Computed values

NaLiTa₂O₆ (R3, rhombohedral) | DFT-PBEsol (remark: doubtful) | average electron effective mass 0.83 m_e
InGaAl2N4 (Pm) | DFT-r2SCAN | hole effective mass m_h* harmonically averaged over directions 0.614 m_e
Fe₂MnNiB₄ (Pm, monoclinic) | MACE-MPA-0 (machine-learned potential) | arithmetic mean of the Voigt and Reuss shear moduli 133.4 GPa | E_VRH 332.6 GPa
GaTaCSn (P3m1, trigonal), under 1.5 GPa pressure | DFT-PBEsol | cell length a 3.193 Å | lattice constant c 15.53 Å | ρ_calc 9.240 g/cm^3 | mean nearest-neighbour distance 2.245 Å | average Sn-site bond length (first coordination sphere) 3.055 Å
CoC2N2S2, sheet, +3% biaxial strain in its plane | DFT (LDA) | largest single-site spin moment (m_max) 0.732 μB | strain-induced change in total energy 12.07 meV atom⁻¹ | avg. in-plane σ_2D (tension > 0) 2.572 N/m
open-framework elemental silicon (Si24) | Tersoff (force field) | average volume per atom 22 A^3/atom [expt.: Si (Fd-3m): volume = 20.02 Å³/atom (diffraction)]
GeTaCSn (Pmm2, orthorhombic) | optB88-vdW | mean density of states in a window of roughly ±0.2 eV centred on E_F 0.605 states/eV per atom | Fermi-surface average of v_F 4.555 10⁵ m/s
Rh₂NiCu₂Al₅ (C2/m, monoclinic), uniaxial [010] strain of +1.6%, laterally clamped | DFT-PBEsol | mean nearest-neighbour distance 2.467 Å | shortest bond length from Rh to its first coordination sphere 2.533 Å | distance from rhodium to the furthest atom in its first coordination sphere 3.014 Å
Zr₅CuSn₃ (P6₃/mcm, hexagonal), uniaxial strain ∥ [0001]: -1.5% | DFT-PBEsol | mean density of states in a window of roughly ±0.4 eV centred on E_F 0.757 states/eV per atom | strain-induced change in total energy 3.012 meV atom⁻¹ | uniaxial tensile stress (negative in compression) -3.100 GPa
LiVNbO₄ (P4₃22, tetragonal) | DFT-r2SCAN (remark: not the ground state) | largest single-site spin moment (m_max) 1.962 μB
WMoO6 (Pmm2), +1% biaxial strain in the (010) plane | DFT-PBEsol | distance from molybdenum to the furthest atom in its first coordination sphere 1.917 Å | ε_zz (z normal to the (010) plane) -0.359 %
SnPtS₄ (P2/m, monoclinic), +2% equibiaxial strain in (001), other strain components zero | GW (G0W0 from PBE) | calculated E_g^dir 1.939 eV
Ga₂AlInAsBi₃ (Cm, monoclinic), uniaxial strain ∥ [010]: -1% | PET-OMat-S (machine-learned potential) | average volume per atom 32 A^3/atom
Cr₄NbN₅ (Immm, orthorhombic), same cell size and shape as Ti₄NbN₅ | DFT-PBEsol | net magnetization 1.0 μB per atom
Cd3S2Se (P3m1), -3% biaxial strain in the (10-10) plane | PET-OMAD-S (machine-learned potential) | average volume per atom 25 A^3/atom
TiW (Pm-3m), +2.4% uniaxial strain along [111] | DFT-PBE | cell length a 3.186 Å | ρ_calc 11.91 g/cm^3 | mean nearest-neighbour distance 2.739 Å | shortest bond length from W to its first coordination sphere 2.739 Å | distance from tungsten to the furthest atom in its first coordination sphere 2.818 Å | mean transverse normal strain -0.856 %
gallium(III) phosphate (I4̄, tetragonal), uniaxial strain ∥ [110]: +2.4% | rSCAN | average electron effective mass 0.55 m_e
Ni2In-type MnNiGe, uniaxial strain ∥ [11̄00]: +1.5% | DFT-PBE | mean density of states in a window of roughly ±0.2 eV centred on E_F 0.713 states/eV per atom | spin polarization ratio near the Fermi energy -20.72 % | largest single-site spin moment (m_max) 2.936 μB | strain-induced change in total energy 1.473 meV atom⁻¹ | uniaxial tensile stress (negative in compression) 2.696 GPa
Cs₃LaBr₆ (Fm3̄m, cubic) | PET-OMAD-S (machine-learned potential) | lowest q = 0 optical phonon frequency ν_opt (minus sign if imaginary) -38.45 cm-1
Ti3GeO8 (P2), on the lattice of Sn3GeO8 | DFT-PBEsol | average electron effective mass 1.43 m_e
Sn₃V₂O₈, free-standing 2D crystal, in-plane ε_xx = ε_yy = +1.2% | HSEsol | E_vac − E_VBM 6.3 eV
TaNBr (P3m1, trigonal), under 4.5 GPa pressure | DFT-PBEsol | calculated band gap 0.0 eV
Mo₃InSe₃ (P6₃/m, hexagonal), (0001) biaxial strain, ε = -1% | DFT-PBEsol | average volume per atom 21 A^3/atom
In₆BAs₇ (R3m, rhombohedral) | PET-MAD-S 1.6+D3(BJ) (machine-learned potential) | bulk modulus B_0 60 GPa
B₂AlP₂Sb (P3m1, trigonal) | MACE-MPA-0 (machine-learned potential) | bulk modulus B_0 95 GPa
wurtzite lithium iodide | GW (G0W0 from PBEsol) | calculated E_g^dir 6.477 eV [expt.: LiI (P63mc): optical gap = 6.12 eV (film, exciton spectrum)]
wurtzite zinc monoselenide (P6₃mc, hexagonal) | DFT-PBEsol (remark: without LO-TO splitting) | highest Γ-point phonon frequency 213 cm-1 [expt.: ZnSe (zinc blende, F-43m): highest zone-centre phonon = 205 cm⁻¹ (powder, 300 K, Raman scattering)]
Ti₃VO₈ (C222, orthorhombic), uniaxial strain ∥ [100]: -3% | DFT-PBE | largest single-site spin moment (m_max) 0.837 μB
Bi₂SbGaTe₆ (Cm, monoclinic), (100) biaxial strain, ε = +1.5% | rev-vdW-DF2 | distance from bismuth to the furthest atom in its first coordination sphere 3.304 Å | ε_zz (z normal to the (100) plane) -1.834 %
Ca2TaSnO6 (P4/mmm) | DFT (LDA) | ΔH_f -2.8 eV atom⁻¹
LaSb2As3 (P-6m2), +0.75% biaxial strain in the (10-10) plane | DFT-PBE (remark: doubtful) | mean density of states in a window of roughly ±0.2 eV centred on E_F 0.336 states/eV per atom
MnZnO₃ (R32, rhombohedral), (0001) biaxial strain, ε = +3% | DFT-HSE06 | calculated band gap 3.0 eV